formula & space group & system & method & remark & result & observed \\
\hline
Sn4GeSi3 & Pmm2 & +1.2% biaxial strain in the (010) plane & PBE & - & energy relative to the unstrained cell 2.745 meV/atom; mean in-plane stress, positive in tension 1.315 GPa & - \\
molybdenum tungsten telluride Mo$_{3}$WTe$_{8}$ & Imm2, no. 44 & - & rev-vdW-DF2 & doubtful & mean electron effective mass 0.48 electron masses & - \\
InGa3Al2N6 & Cm & - & PET-OMAD-S+D3(BJ) (machine-learned potential) & - & lowest optical phonon at the zone centre (negative if imaginary) 93.63 cm⁻¹ & - \\
scandium indium nitride ScInN$_{2}$ & R$\bar{3}$m, no. 166 & -1.2% biaxial strain in the (0001) plane & PBEsol & - & lattice constant a 3.213 Å; lattice constant c 15.68 Å; density 6.676 g/cm³; mean distance to the nearest neighbour 2.250 Å; shortest distance from N to its first shell of neighbours 2.231 Å; longest distance from N to its first shell of neighbours 2.308 Å & - \\
scandium aluminum nitride Sc$_{5}$AlN$_{6}$ & P3m1, no. 156 & on the lattice of Ga5AlN6 & PBEsol & - & bulk modulus 239 GPa & - \\
rubidium ruthenium sulfide Rb$_{4}$RuS$_{4}$ & P$\bar{4}$3m, no. 215 & - & optB88-vdW & - & hole mass (harmonic mean over directions) 2.011 m_e & - \\
magnesium lead silicide Mg$_{2}$PbSi & P6$_{3}$/mmc, no. 194 & - & PBE & doubtful: it includes the strain energy of another functional's geometry & formation energy 0.37 eV per atom & - \\
intermetallic CoCu & Imma, no. 74 & - & PET-OMat-S (machine-learned potential) & - & shear modulus (Hill average) 68.32 GPa; Young's modulus (Hill average) 180.8 GPa; highest zone-centre vibration of the computed cell 281.5 cm⁻¹; energy relative to the R-3m order 17.23 meV/atom; Poisson's ratio (Hill average) 0.323; longitudinal speed of sound in a polycrystal 5.397 km/s & - \\
hafnium zirconium oxide HfZrO$_{4}$ & Pc, no. 7 & +0.8% uniaxial strain along [010] & SCAN & doubtful & mean electron effective mass 1.97 electron masses & - \\
β-quartz O$_{2}$Si & - & -2.4% biaxial strain in the (10-10) plane & PET-OMat-S (machine-learned potential) & - & energy relative to the unstrained cell 10.54 meV/atom; mean in-plane stress, positive in tension -4.966 GPa & - \\
barium manganese germanide BaMnGe & P4/nmm, no. 129 & -0.8% biaxial strain in the (001) plane & PBE & - & density of states within about 0.2 eV of the Fermi level 0.532 states/eV per atom; largest spin moment on one atom 3.380 μB; energy relative to the unstrained cell 0.588 meV/atom; mean in-plane stress, positive in tension -0.373 GPa & unstrained BaMnGe (P4/nmm): ordered moment = 3.7 μB (for Mn, by neutron diffraction) \\
Fe13Sn3 & Pm-3m & at 2.5 GPa & MACE-MPA-0 (machine-learned potential) & - & volume 13.1 Å³ per atom & - \\
SSeZn$_{2}$ & P$\bar{4}$m2, no. 115 & +2% biaxial strain in the (001) plane & Stillinger-Weber (force field) & without LO-TO splitting & highest zone-center phonon frequency 432 cm⁻¹ & - \\
B$_{2}$NP & P$\bar{3}$m1, no. 164 & - & LDA & - & density of states within about 0.2 eV of the Fermi level 0.279 states/eV per atom; mean Fermi velocity 9.877 10⁵ m/s & - \\
hexagonal Na3Sb & P63/mmc & -2.4% biaxial strain in the (11-20) plane & PBEsol & - & calculated smallest direct gap 0.507 eV & Na3Sb (hexagonal, P63/mmc): band gap = 1.1 eV (n-type photocathode) \\
CaC2-type C$_{2}$Sr & - & +1.5% uniaxial strain along [110] & PET-OMAD-S (machine-learned potential) & without LO-TO splitting & highest zone-center phonon frequency 1856 cm⁻¹ & unstrained C2Sr (I4/mmm): highest zone-centre phonon = 1850 cm⁻¹ (powder) \\
BiFe$_{2}$O$_{6}$Sb & Cm, no. 8 & -2% biaxial strain in the (100) plane & PBE & - & volume 13.9 Å³ per atom & - \\
SiGa & Fm-3m & - & PW91 & doubtful: it includes the strain energy of another functional's geometry & energy relative to the I-4m2 structure 42.90 meV/atom & - \\
tin zirconium tantalum selenide SnZrTaSe$_{6}$ & - & free-standing 2D crystal & PBE & - & density of states within about 0.2 eV of the Fermi level 0.253 states/eV per atom & - \\
NbCrN2 & P3m1 & - & PET-OMat-S (machine-learned potential) & - & formation energy -0.62 eV per atom & - \\
magnesium cadmium sulfide MgCdS$_{2}$ & R3m, no. 160 & - & PBEsol & - & hole mass (harmonic mean over directions) 0.445 m_e & - \\
cesium cobalt fluoride Cs$_{3}$Co$_{2}$F$_{9}$ & P6$_{3}$/mmc, no. 194 & - & r2SCAN & - & net magnetic moment 0.57 μB per atom & - \\
manganese cadmium zinc oxide Mn$_{9}$CdZn$_{2}$O$_{16}$ & C2, no. 5 & - & PBE+U & - & lattice constant a 8.318 Å; lattice constant b 8.237 Å; lattice constant c 9.614 Å; β of the conventional cell 90.10 ° & - \\
cadmium zinc sulfide Cd$_{3}$ZnS$_{4}$ & P$\bar{4}$3m, no. 215 & +0.5% biaxial strain in the (001) plane & HSE06@PBE & - & calculated band gap 2.29 eV & - \\